Computed values

We ran r²SCAN on TlAs (space group F-43m) and found that its calculated VBM–CBM gap is 0.00 eV. When BaTl2Bi (space group Fm-3m) (wavelength: 300, thickness: 10) is calculated with PBEsol, from the optical spectrum, the intraband plasma frequency is 5.23 eV. We ran r²SCAN on Pd6SbTe2 (space group I4mm) and found that its energy width of the hyperbolic regime is 0.00 eV, its chroma in the L*a*b* color space is 11, its CIELAB L* is 81, its CIE a* is 0.00, its yellowness (b*) is 11 and its lowest of the three principal plasma energies is 1.58 eV. When ScZrN2 (space group P4/mmm) is calculated with r²SCAN, the enthalpy of formation is -2.11 eV/atom. We ran the learned potential PET-MAD, at its own relaxed structure and not DFT's on ZnBeTh2N4 (space group Cm) and found that its volume after relaxation with a machine-learning potential only is 15.07 Å³ per atom, its formation energy (MLIP relaxation, no DFT) is -1.355 eV/atom and its ML-predicted energy above hull at the ML-relaxed geometry is 25 meV atom⁻¹. We ran r²SCAN on LuCrB4 (space group Pbam) and found that its atomic volume is 9.4 Å³ per atom. We ran r2SCAN, from the Fermi surface on VW2B4 (space group Immm) and found that its average unscreened plasma frequency is 5.78 eV. When Ba2Ca2Hg (space group I4/mmm) is calculated with r²SCAN, the D_calc is 4.13 g/cc, the atomization energy per atom is 1.98 eV/atom and the total density of states (TDOS) at E_F is 0.97 per eV per atom. When CsTlC4 (space group Immm) is calculated with r2SCAN+rVV10, for the best-conducting or the mean polarisation, the E_pl of the lowest plasmon mode (best-conducting or average polarization) is 3.19 eV. We ran r²SCAN on Zr3Ir2PtGa3 (space group P-62m) and found that its calculated VBM–CBM gap is 0.00 eV. We ran HSE on LiAlC (space group R-3m) and found that its calculated VBM–CBM gap is 1.69 eV. We ran Boltzmann equation in r2SCAN on LiBeAs (space group P4/nmm) (temperature: 300, grain: 50) and found that its mean κ_lat at T = 300 K obtained by solving the phonon Boltzmann equation with r2SCAN force constants is 8.63 W/(m K), its r2SCAN BTE phonon thermal conductivity κ_ph in the direction of poorest heat conduction at 300 K is 4.81 W/(m K), its κ_ph anisotropy ratio (max/min, 300 K, r2SCAN-BTE) is 2.19, its mean relative spectral width of the phonon modes at 300 K from Boltzmann transport theory at the r²SCAN level is 2.9 %, its relative coherence contribution to the lattice thermal conductivity at 300 K (BTE, r2SCAN) is 2 % and its lattice contribution to the thermal conductivity κ_lat (300 K, 50 nm grains, r2SCAN) is 5.1 W/(m K). We ran r2SCAN+rVV10 on LiBa3N (space group P63/mmc) and found that its largest site-resolved magnetic moment is 0.11 μB, its μ_0M_s is 0.03 T and its absolute DOS spin polarization at E_F is 19 %. We ran r²SCAN on Li2Cu3Al (space group R-3m) and found that its atomic volume is 14.1 Å³ per atom. When InSiSe3 (space group R-3) is calculated with r2SCAN+rVV10, the D_calc is 5.05 g/cc and the atomization energy per atom is 3.73 eV/atom. We ran HSE on ilmenite NaSbO3 (space group R-3) and found that its atomic volume is 13.1 Å³ per atom. In experiments on NaSbO3 (R-3), the volume is 12.92 Å³/atom (diffraction). We ran HSE on Zn2(NH2)F3 (space group Cm) and found that its enthalpy of formation is -1.56 eV/atom. When HgZn3Se4 (space group I-42m) is calculated with r²SCAN, the minimum directional electron effective mass is 0.10 m_0, the electron effective mass in the heaviest direction is 0.11 m_0, the electron density-of-states effective mass is 0.10 m_0, the energy of the next band above the CBM at the same k-point, relative to the CBM is 2.25 eV, the smallest splitting between the lowest and next conduction bands near the conduction band minimum is 2.15 eV and the hole effective mass in the lightest direction is 0.62 m_0. When SrCu2O2 (space group I41/amd) (temperature: 300, bands: hse06, carriers: holes, doping: 19) is calculated with AMSET (r2SCAN's bands fitted to HSE06's, with spin-orbit coupling), the μ_p at 300 K from AMSET is 2 cm² V⁻¹ s⁻¹, the AMSET hole mobility along the second-best axis at 300 K is 2 cm² V⁻¹ s⁻¹, the ratio of POP to total scattering rate for holes in the pristine crystal at T = 300 K is 98 %, the hole POP scattering rate at 300 K (undoped crystal) is 270.1 per ps, the hole drift mobility μ computed using AMSET at a carrier density of 10¹⁹ cm⁻³ and 300 K is 2 cm² V⁻¹ s⁻¹ and the hole conductivity σ_p from AMSET (10¹⁹ holes/cm³, 300 K) is 3 S/cm. In the lab, SrCu2O2 (I41/amd) shows a hole mobility of 0.46 cm²/(V s) (p-type, activated transport). When RbCuH2 (space group C2/c) (temperature: 600, bands: hse06, doping: 21) is calculated with Boltzmann transport at a constant relaxation time (r2SCAN's bands fitted to HSE06's, with spin-orbit coupling), the thermopower at 600 K for hole doping of 10²¹ cm⁻³ within the constant scattering time approximation is 155 μV/K, the conductivity effective mass m*_c at 600 K for a hole concentration of 10²¹ cm⁻³ is 1.59 m_0, the Fermi surface complexity factor at a hole concentration of 10²¹ cm⁻³ and 600 K is 2.8, the p-type PF_max (600 K, τ = 10 fs) is 42.5 μW/(cm K²), the (S²σ)_max for hole doping along the highest-PF axis (CRTA, τ = 10 fs, T = 600 K) is 119.8 μW/(cm K²) and the p-type power factor anisotropy at 600 K (best-axis peak over worst-axis value at the same doping) is 28.9. We ran r²SCAN on Li3Pt2Sb2 (space group P-4m2) and found that its energy width of the hyperbolic regime is 0.00 eV, its chroma in the L*a*b* color space is 54, its CIELAB L* is 83, its CIE a* is 5, its yellowness (b*) is 54 and its lowest of the three principal plasma energies is 6.19 eV. When RbHTe (space group Pmc21) is calculated with r²SCAN, the clamped-ion permittivity ε_∞ computed with the r2SCAN functional is 4.29. When g-C3N4 (space group P-6m2) is calculated with r2SCAN+rVV10 with independent particles and HSE06's gap, at long wavelengths, the independent-particle birefringence Δn in the long-wavelength limit is 0.705 and the static refractive index in the independent-particle approximation is 2.12. When CsHF2 (space group Pmn21) is calculated with HSE, the calculated lowest direct bandgap is 8.50 eV.